Simulation summary

| Crystal | Symmetry | System | Method | Remark | Result | measured |
|---|---|---|---|---|---|---|
| W5Al2C3 | R-3m | at 15 GPa | OFR2 | - | density of states within about 0.2 eV of the Fermi level 0.631 states/eV per atom | - |
| WPdNi₆ | P4/mmm | - | AM05 | doubtful: it includes the strain energy of another functional's geometry | formation energy -0.07 eV per atom | - |
| CsKI2O6 | Pm | - | GGA-PBEsol | - | electron effective mass 0.51 electron masses | - |
| Nb₂TaVSi₄Sb₄ | I4mm | - | r²SCAN | - | calculated band gap 0.00 eV | - |
| Ti₂CoPtSi₂ | R3m | - | r²SCAN | - | density of states within about 0.2 eV of the Fermi level 0.567 states/eV per atom | - |
| Cu₅Ir | P4/mmm | - | r²SCAN | - | formation energy 0.08 eV per atom | - |
| LT-TiPtGe | - | - | TASK | - | electron effective mass 0.58 electron masses | - |
| TaOsAgO6 | P312 | -2% biaxial strain in the (0001) plane | DFT-LDA | - | density of states within about 0.2 eV of the Fermi level 0.589 states/eV per atom; spin polarisation near the Fermi level 6.38 %; largest spin moment on one atom 0.766 μB | - |
| NbPt3 | Pmmn | +0.5% biaxial strain in the (001) plane | r²SCAN | - | volume 15.8 Å³ per atom | unstrained NbPt3 (P21/m): volume 15.35 Å³/atom (diffraction) |
| CaLaY₂Te₄ | P2/m | - | GGA-PBEsol | - | formation energy -1.50 eV per atom | - |
| ZnSc₂SnO₆ | R3 | - | GGA-PBEsol | - | onset of strong absorption (10 per μm) 4.071 eV; reflectance at 589 nm 15.25 %; refractive index at 589 nm 2.282; extinction coefficient at 589 nm 0.000; refractive index at 193 nm 2.111; extinction coefficient at 193 nm 1.207 | - |
| In₃Al₄AsSb₆ | R3m | - | PET-OMAD-S (machine-learned potential) | without LO-TO splitting | highest zone-center phonon 323 cm⁻¹ | - |
| FeIrN₄ | P2₁2₁2 | - | PET-OMat-S (machine-learned potential) | - | formation energy 0.23 eV per atom | - |
| Ni₅GaP | P4/mmm | (100) plane strained biaxially by +1.6% | GGA-PBEsol | - | volume 11.3 Å³ per atom | - |
| YFeB | P4/nmm | - | WC | - | density of states within about 0.2 eV of the Fermi level 1.040 states/eV per atom; spin polarisation near the Fermi level -16.16 %; largest spin moment on one atom 0.683 μB | - |
| ZrHf₂Se₄Te₂ | P3m1 | - | r2SCAN+rVV10 | - | density 6.919 g/cm³; mean distance to the nearest neighbour 2.722 Å; lattice constant a 3.827 Å; lattice constant c 19.29 Å; mean distance from the Hf site to its 6 nearest neighbours 2.726 Å | - |